{"formula": "monoclinic bismuth trioxide", "xc": "the Wannier-Mott model (on r2SCAN's masses and permittivity)", "E_b (Wannier-Mott) [eV]": 0.162, "exciton radius in the hydrogenic Wannier-Mott model [Å]": 7.3}
{"formula": "cobalt gallate (CoGa2O4)", "sg": "Fd-3m", "xc": "Boltzmann equation in r2SCAN+U", "wave-like tunneling fraction of the lattice thermal conductivity at room temperature from the Boltzmann transport equation with r2SCAN+U [%]": 3.35, "mean phonon Γ/ω at room temperature (r2SCAN+U BTE) [%]": 1.54}
{"formula": "InNb3O9", "sg": "P21", "case": "gap: own, wavelength: 589, thickness: 500", "xc": "r2SCAN+rVV10 with independent particles and r2SCAN+rVV10's gap, where absorption reaches 1 per μm", "remark": "by direct transitions alone, 0.36 eV above the indirect gap", "E(α = 1 μm⁻¹) [eV]": 3.60}
{"formula": "CsGdBeTe3", "sg": "Cmcm", "xc": "r²SCAN", "phonon MFP at 50% of cumulative κ_L at room temperature from the Boltzmann transport equation with r2SCAN [nm]": 8.4, "proportion of heat-carrying phonon scattering due to four-phonon interactions in an r2SCAN BTE calculation at room temperature [%]": 13.9}
{"formula": "Th2Al2C3", "sg": "Pnnm", "case": "(110) surface", "xc": "PBEsol", "surface energy γ [J m-2]": 1.70}
{"formula": "wurtzite-derived zinc titanium nitride", "case": "temperature: 300, mass of: N, mass: 7.0", "xc": "Boltzmann equation in the hybrid HSE06, with N's mass set to 7", "average lattice thermal conductivity at room temperature from the Boltzmann transport equation (HSE06, mass of one element changed) [W/m·K]": 29.32, "lattice thermal conductivity along the most conductive direction at room temperature from the Boltzmann transport equation (HSE06, atomic mass of one element changed) [W/m·K]": 29.63, "lattice thermal conductivity along the least conductive direction at room temperature (BTE, HSE06, atomic mass of one element changed) [W/m·K]": 29.08, "lattice thermal conductivity anisotropy ratio κ_max/κ_min at room temperature (BTE, HSE06, one element's mass changed)": 1.02, "directionally averaged lattice thermal conductivity of the isotopically pure crystal at room temperature from the Boltzmann transport equation using HSE06, with an altered atomic mass for one element [W/m·K]": 31.11, "phonon ⟨Γ/ω⟩ at room temperature (HSE06, BTE, modified mass for one element) [%]": 0.77}
{"formula": "chalcopyrite copper aluminum telluride", "case": "temperature: 600, bands: hse06, doping: 19", "xc": "Boltzmann transport at a constant relaxation time (r2SCAN's bands fitted to HSE06's, with spin-orbit coupling)", "S (n_e = 10¹⁹ cm⁻³, T = 600 K, constant τ) [uV/K]": -382, "electron conductivity effective mass at 600 K and a carrier concentration of 10¹⁹ cm⁻³ [m₀]": 0.33, "n-type complexity factor N_v*K* at 600 K and n = 10¹⁹ cm⁻³": 5.2, "power factor S²σ at optimal electron doping at 600 K for a relaxation time of 10 fs [μW/(cm K²)]": 73.3, "peak thermoelectric power factor (PF) for electrons along the most favorable axis at 600 K with a constant relaxation time of 10 fs [μW/(cm K²)]": 79.4, "n-type power factor anisotropy at 600 K (best-axis peak over worst-axis value at the same doping)": 1.3}
{"formula": "YBiO3", "sg": "R3c", "xc": "Meep, on r2SCAN with the gap of HSE06", "zone efficiency of a planar lens at 532 nm [%]": 42.5}
{"formula": "Rb5CuI4", "sg": "I4/mmm", "xc": "r2SCAN+rVV10", "crystal density [g/cm^3]": 3.47, "decomposition energy ΔE_d (compound minus competing phases) [meV per atom]": 146, "atomisation energy per atom [eV per atom]": 2.63}
{"formula": "WNi2", "sg": "Immm", "xc": "r²SCAN", "spin polarization of the current (negative for minority spin) [%]": 0.00, "minimum plasma frequency over all directions [eV]": 3.70, "free-carrier plasma frequency along the direction where it is highest [eV]": 6.99, "electron mean free path–resistivity product λρ_0 [10⁻¹⁶ Ω m²]": 9.1, "best-axis ρλ product [10⁻¹⁶ Ω m²]": 5.8, "ρ_0λ along the worst transport axis [10⁻¹⁶ Ω m²]": 16.6}
{"formula": "Hf4C3", "sg": "R-3m", "xc": "r²SCAN", "E_form [eV per atom]": -0.95}
{"formula": "Cr5Se8", "sg": "C2/m", "case": "(20-1) surface", "xc": "r²SCAN", "electron work function [eV]": 5.64}
{"formula": "Sc3ZrN3", "sg": "C2/m", "case": "(001) surface", "xc": "r²SCAN", "surface energy γ [J m-2]": 1.93}
{"formula": "BaSbO2Br", "sg": "Cmcm", "case": "(130) surface", "xc": "r2SCAN+rVV10", "ionization potential [eV]": 5.00}
{"formula": "kusachiite (copper bismuthate)", "xc": "r²SCAN", "bulk elastic modulus [GPa]": 61}
{"formula": "spinel magnesium chromite", "xc": "r2SCAN+U", "pressure coefficient dν/dP of the highest optical mode at Γ [cm⁻¹ per GPa]": 4.62, "mode Grüneisen parameter γ_i for the highest zone-centre optical mode": 1.27, "pressure derivative of the highest Raman-active phonon frequency [cm⁻¹ per GPa]": 4.62, "γ_min for Γ-point modes with ω > 50 cm⁻¹": -0.22, "hydrostatic bulk modulus [GPa]": 187, "maximum phonon frequency ω_max at the Gamma point (no NAC) [cm-1]": 682, "measured": "highest zone-centre phonon 684 cm⁻¹ (single crystal, Raman)"}